We ran r2SCAN+U on Bi2CoMnO6 in #15 and found that its pressure coefficient of the highest-frequency mode is 7.0 cm-1/GPa, its Grueneisen coefficient of the highest-lying vibrational mode is 1.44, its minimum Grüneisen coefficient of vibrational modes with wavenumbers of at least 50 cm-1 is -0.37 and its K0 is 128 GPa.
When platinum(II,IV) oxide (Pt3O4) in #223 is calculated with DFT (r2SCAN) (remark: In frozen waves, with the same functional and other k-points, the mode nearest to the one at 21i cm⁻¹ lies at 42, so that frequency is doubtful), the pressure coefficient of the highest-frequency mode is 5.4 cm-1/GPa, the Grueneisen coefficient of the highest-lying vibrational mode is 1.86, the minimum Grüneisen coefficient of vibrational modes with wavenumbers of at least 50 cm-1 is -8.6 and the K0 is 240 GPa.
We ran DFT (r2SCAN) on Eu2Cu6P5 in #139 and found that its pressure coefficient of the highest-frequency mode is 8.6 cm-1/GPa, its Grueneisen coefficient of the highest-lying vibrational mode is 2.50, its minimum Grüneisen coefficient of vibrational modes with wavenumbers of at least 50 cm-1 is 1.8 and its K0 is 105 GPa.
We ran r2SCAN+U on LuV2O6 in P-1 and found that its pressure coefficient of the highest-frequency mode is 0.1 cm-1/GPa, its Grueneisen coefficient of the highest-lying vibrational mode is 0.01 and its K0 is 105 GPa.
We ran DFT (r2SCAN) on B27 iron monoboride (remark: In frozen waves, with the same functional and other k-points, the mode nearest to the one at 517 cm⁻¹ lies at 538, so that frequency is doubtful) and found that its pressure coefficient of the highest-frequency mode is 2.9 cm-1/GPa, its Grueneisen coefficient of the highest-lying vibrational mode is 0.84, its minimum Grüneisen coefficient of vibrational modes with wavenumbers of at least 50 cm-1 is 0.84 and its K0 is 236 GPa. Experiment gives it a bulk modulus of 248 GPa (powder, X-ray diffraction in a diamond anvil cell to 24 GPa).
When Ba4PtTi2O10 in #64 is calculated with DFT (r2SCAN), the pressure coefficient of the highest-frequency mode is 8.0 cm-1/GPa, the Grueneisen coefficient of the highest-lying vibrational mode is 1.01, the minimum Grüneisen coefficient of vibrational modes with wavenumbers of at least 50 cm-1 is 0.33 and the K0 is 102 GPa.
When ordered Cd0.875Zn0.125Te in #216 is calculated with r2SCAN+rVV10, the pressure coefficient of the highest-frequency mode is 7.9 cm-1/GPa, the Grueneisen coefficient of the highest-lying vibrational mode is 2.20, the minimum Grüneisen coefficient of vibrational modes with wavenumbers of at least 50 cm-1 is 0.5 and the K0 is 44 GPa.
When gadolinium scandate (GdScO3) in #62 is calculated with DFT (r2SCAN), the pressure coefficient of the highest-frequency mode is 5.1 cm-1/GPa, the Grueneisen coefficient of the highest-lying vibrational mode is 1.36, the minimum Grüneisen coefficient of vibrational modes with wavenumbers of at least 50 cm-1 is 0.48 and the K0 is 176 GPa.
We ran r2SCAN+U on CrBO3 in R-3c and found that its pressure coefficient of the highest-frequency mode is 4.1 cm-1/GPa, its Grueneisen coefficient of the highest-lying vibrational mode is 0.67, its minimum Grüneisen coefficient of vibrational modes with wavenumbers of at least 50 cm-1 is -0.05 and its K0 is 207 GPa.
We ran DFT (r2SCAN) on Mg2Cu in #70 and found that its pressure coefficient of the highest-frequency mode is 5.6 cm-1/GPa, its Grueneisen coefficient of the highest-lying vibrational mode is 1.27, its minimum Grüneisen coefficient of vibrational modes with wavenumbers of at least 50 cm-1 is 0.9 and its K0 is 62 GPa.
When SrMg2Ga2N4 in #8 is calculated with DFT (r2SCAN), the pressure coefficient of the highest-frequency mode is 7.4 cm-1/GPa, the Grueneisen coefficient of the highest-lying vibrational mode is 1.32, the minimum Grüneisen coefficient of vibrational modes with wavenumbers of at least 50 cm-1 is 0.2 and the K0 is 129 GPa.
When MgPt5P in #123 is calculated with DFT (r2SCAN), the pressure coefficient of the highest-frequency mode is 3.8 cm-1/GPa, the Grueneisen coefficient of the highest-lying vibrational mode is 2.46, the minimum Grüneisen coefficient of vibrational modes with wavenumbers of at least 50 cm-1 is 2.2 and the K0 is 218 GPa.
When ordered Hf0.5Zr0.5O2 in #4 is calculated with DFT (r2SCAN), the pressure coefficient of the highest-frequency mode is 3.2 cm-1/GPa, the Grueneisen coefficient of the highest-lying vibrational mode is 0.93, the minimum Grüneisen coefficient of vibrational modes with wavenumbers of at least 50 cm-1 is 0.29 and the K0 is 213 GPa.
We ran DFT (r2SCAN) on Ba6Mg23 in #225 and found that its pressure coefficient of the highest-frequency mode is 14.3 cm-1/GPa, its Grueneisen coefficient of the highest-lying vibrational mode is 1.47, its minimum Grüneisen coefficient of vibrational modes with wavenumbers of at least 50 cm-1 is 0.8 and its K0 is 26 GPa.
When A15 trichromium silicide is calculated with DFT (r2SCAN), the pressure coefficient of the highest-frequency mode is 5.3 cm-1/GPa, the Grueneisen coefficient of the highest-lying vibrational mode is 1.81, the minimum Grüneisen coefficient of vibrational modes with wavenumbers of at least 50 cm-1 is 0.49 and the K0 is 142 GPa.
We ran r2SCAN+rVV10 on beta-GaS in P63/mmc and found that its pressure coefficient of the highest-frequency mode is 5.1 cm-1/GPa, its Grueneisen coefficient of the highest-lying vibrational mode is 0.41, its minimum Grüneisen coefficient of vibrational modes with wavenumbers of at least 50 cm-1 is -0.2 and its K0 is 30 GPa. In the lab, it shows a bulk modulus of 37 GPa.
When Sc3MgO in #221 is calculated with DFT (r2SCAN), the pressure coefficient of the highest-frequency mode is 10.5 cm-1/GPa, the Grueneisen coefficient of the highest-lying vibrational mode is 2.30, the minimum Grüneisen coefficient of vibrational modes with wavenumbers of at least 50 cm-1 is 0.53 and the K0 is 90 GPa.
When Zr4Ni2N in #227 is calculated with DFT (r2SCAN), the pressure coefficient of the highest-frequency mode is 4.9 cm-1/GPa, the Grueneisen coefficient of the highest-lying vibrational mode is 1.44, the minimum Grüneisen coefficient of vibrational modes with wavenumbers of at least 50 cm-1 is -5.3 and the K0 is 155 GPa.
When Hf3SnO8 in #3 is calculated with DFT (r2SCAN), the pressure coefficient of the highest-frequency mode is 4.7 cm-1/GPa, the Grueneisen coefficient of the highest-lying vibrational mode is 1.12, the minimum Grüneisen coefficient of vibrational modes with wavenumbers of at least 50 cm-1 is -4.6 and the K0 is 186 GPa.
We ran r2SCAN+U on monoclinic Ba2CoSi2O7 and found that its pressure coefficient of the highest-frequency mode is 6.4 cm-1/GPa, its Grueneisen coefficient of the highest-lying vibrational mode is 0.53, its minimum Grüneisen coefficient of vibrational modes with wavenumbers of at least 50 cm-1 is 0.0 and its K0 is 81 GPa.
When Y6IrO12 in #148 is calculated with DFT (r2SCAN), the pressure coefficient of the highest-frequency mode is 4.8 cm-1/GPa, the Grueneisen coefficient of the highest-lying vibrational mode is 1.05, the minimum Grüneisen coefficient of vibrational modes with wavenumbers of at least 50 cm-1 is 0.9 and the K0 is 155 GPa.
We ran DFT (r2SCAN) on Pt2CuIn in #123 and found that its pressure coefficient of the highest-frequency mode is 2.6 cm-1/GPa, its Grueneisen coefficient of the highest-lying vibrational mode is 2.54, its minimum Grüneisen coefficient of vibrational modes with wavenumbers of at least 50 cm-1 is 2.54 and its K0 is 190 GPa.
We ran DFT (r2SCAN) on NdCrGe3 in #194 and found that its pressure coefficient of the highest-frequency mode is 7.1 cm-1/GPa, its Grueneisen coefficient of the highest-lying vibrational mode is 1.99, its minimum Grüneisen coefficient of vibrational modes with wavenumbers of at least 50 cm-1 is 1.0 and its K0 is 81 GPa.
When MnFeSi in P-62m is calculated with DFT (r2SCAN), the pressure coefficient of the highest-frequency mode is 3.4 cm-1/GPa, the Grueneisen coefficient of the highest-lying vibrational mode is 1.36, the minimum Grüneisen coefficient of vibrational modes with wavenumbers of at least 50 cm-1 is 1.06 and the K0 is 169 GPa.